DFT results

According to GFN1-xTB (tight binding), SiSn [R3m] has an average volume per atom of 27.5 A^3/atom.
At the PET-MAD-S 1.6+D3(BJ) (machine-learned potential) level, BeAl2P2S [P-6m2] shows an average volume per atom of 18.4 A^3/atom.
According to DFT-r2SCAN, SnGe11 [P3m1] has an average volume per atom of 23.8 A^3/atom.
According to DFT-PBEsol, GaSb3SeTe5 [Imm2] (uniaxially strained by +2% along [010]) has an average volume per atom of 29.1 A^3/atom.
When BrF3 (Cmc21) is measured, the volume is 16.07 Å³/atom (diffraction). At the r2SCAN+D3(BJ) level, BrF3 [Cmc21] shows an average volume per atom of 15.7 A^3/atom.
At the PET-MAD-S 1.6 (machine-learned potential) level, LuInGa2O6 [R3] (under biaxial strain of +1.6% in the (0001) plane) shows an average volume per atom of 11.5 A^3/atom.
According to DFT-PBE, BiNiO3 [R3c] (under biaxial strain of +1.6% in the (0001) plane) has an average volume per atom of 11.9 A^3/atom.
At the DFT-PBEsol level, MgCdZn2O4 [Amm2] shows an average volume per atom of 13.5 A^3/atom.
As measured, unstrained ZrO2 (P21/c) has a volume of 11.72 Å³/atom (diffraction). At the DFT-PBEsol level, anatase-type ZrO2 [I41/amd] (+1.5% uniaxial strain along [001]) shows an average volume per atom of 14.3 A^3/atom.
As measured, LaAgOS (P4/nmm) has a volume of 18.74 Å³/atom (diffraction). According to DFT-PBE, LaAgOS [P4/nmm] has an average volume per atom of 19.0 A^3/atom.
At the DFT-PBEsol level, TaWMo3P5 [P3m1] (-2.4% biaxial strain in the (10-10) plane) shows an average volume per atom of 14.0 A^3/atom.
According to PET-MAD-S 1.6 (machine-learned potential), MgZnO2 [Pm] has an average volume per atom of 11.8 A^3/atom.
As measured, Ta (P-421m) has a volume of 18.41 Å³/atom (diffraction). At the WC level, hcp Ta shows an average volume per atom of 18.2 A^3/atom.
According to PBE+D3(BJ), MgAl2SiO6 [P-3m1] (under biaxial strain of +1.5% in the (0001) plane) has an average volume per atom of 10.3 A^3/atom.
At the DFT-PBEsol level, Pb2SrIrO6 [Fm-3m] (12 GPa) shows an average volume per atom of 13.7 A^3/atom.
According to SCAN, LaScB2O6 [R-3] (uniaxially strained by -1.5% along [11-20]) has an average volume per atom of 11.7 A^3/atom.